Within rVV10, Al1 Ga1 Ti2 (space group No. 123) (+3% uniaxial strain parallel to [110]) is found to have an electronic DOS in a window of about ±0.2 eV centered on the Fermi energy of 0.845 states/eV per atom and a mean carrier speed at the Fermi energy of 3.431 10⁵ m/s.
Within LDA, a two-dimensional crystal of Ga1 Sb1 Se3 (biaxial strain ε∥ = +3%) (remark: doubtful) is found to have an electronic DOS in a window of about ±0.2 eV centered on the Fermi energy of 0.262 states/eV per atom.
Within PBE, Cu2 Pd1 Sc1 (space group No. 123) is found to have an electronic DOS in a window of about ±0.2 eV centered on the Fermi energy of 0.852 states/eV per atom and a mean carrier speed at the Fermi energy of 3.034 10⁵ m/s.
Ga1 S2 Se2 V1 (space group No. 6) was studied in PBEsol, where its electronic DOS in a window of about ±0.2 eV centered on the Fermi energy equals 0.491 states/eV per atom, its spin polarization near the Fermi level equals 13.74 % and its max. atomic spin moment ms equals 0.371 μ_B.
RuCoNiSi6 (space group P3m1) (-0.75% biaxial strain in the (0001) plane) was studied in LDA, where its electronic DOS in a window of about ±0.2 eV centered on the Fermi energy equals 0.346 states/eV per atom.
Mo1 Si6 Ta1 V1 (space group No. 3) was studied in r2SCAN, where its electronic DOS in a window of about ±0.2 eV centered on the Fermi energy equals 0.372 states/eV per atom.
Fe1 Ni2 (space group No. 139) ((001) in-plane biaxial strain of +0.8%) was studied in PBEsol, where its electronic DOS in a window of about ±0.2 eV centered on the Fermi energy equals 0.808 states/eV per atom, its mean carrier speed at the Fermi energy equals 3.684 10⁵ m/s, its spin polarization near the Fermi level equals -50.81 %, its max. atomic spin moment ms equals 2.564 μ_B, its strain energy Es equals 0.930 meV per atom and its average in-plane stress (σxx + σyy)/2 (tensile > 0) equals 2.030 GPa.
Measurements on unstrained Co1 Ni3 (alloy, Fm-3m) find an ordered moment of 1.9 μB (for Co, neutron diffuse scattering). Co1 Ni3 (space group No. 166) (-1.5% [0001] uniaxial strain, lateral dimensions fixed) was studied in LDA, where its electronic DOS in a window of about ±0.2 eV centered on the Fermi energy equals 1.268 states/eV per atom, its mean carrier speed at the Fermi energy equals 2.818 10⁵ m/s, its spin polarization near the Fermi level equals -72.12 % and its max. atomic spin moment ms equals 1.558 μ_B.